DFT results

Compound  Space group  Functional  Volume per atom [Å^3/atom]  experimental value
Na<sub>2</sub>C<sub>2</sub>O<sub>4</sub>  I4<sub>1</sub>/amd, No. 141  PBEsol  11.0  Na2C2O4 (P21/c): volume 11.71 Å³/atom (140 K, diffraction)
Na<sub>2</sub>SnBi  P4/mmm, No. 123  r2SCAN+rVV10  26.6  -